Calculated properties

With HSE06@PBE, we obtain for a (010)-oriented Cd2SnO4 surface (Pbam) (15.2 Å film) a calculated smallest direct gap of 1.734 eV.
Calculations on a (11-20)-oriented InGaAlP3 surface (P3m1) (8.0 Å film) with PBE0@PBE yield a calculated smallest direct gap of 3.017 eV.
Calculations on an ultrathin sheet of BiSbSeTe2 (P21/m) (1 layer) with rev-vdW-DF2 yield a calculated smallest direct gap of 1.117 eV.
With HSE06@PBE, we obtain for Cd3ZnS2Se2 (Cm) a calculated smallest direct gap of 1.578 eV.
As measured, bulk AlAs (zincblende, F-43m) has a smallest direct gap of 2.95 eV (300 K). With revPBE, we obtain for a (10-10)-oriented wurtzite AlAs surface (P63mc) (3.5 Å film) a calculated smallest direct gap of 2.619 eV.
In the lab, FeAsS (P21/c) shows a band gap of 0.78 eV. Calculations on FeAsS (P21/c) with LDA yield a calculated smallest direct gap of 0.959 eV.
When AlN (F-43m) is measured, the smallest direct gap is 5.93 eV (film, spectroscopic ellipsometry). Calculations on a (110)-oriented zinc-blende AlN surface (18.6 Å film) with r2SCAN yield a calculated smallest direct gap of 3.461 eV.
Calculations on a sheet of WMoSe2Te2 (Cm) (2 layers) with HSE06@PBE yield a calculated smallest direct gap of 1.544 eV.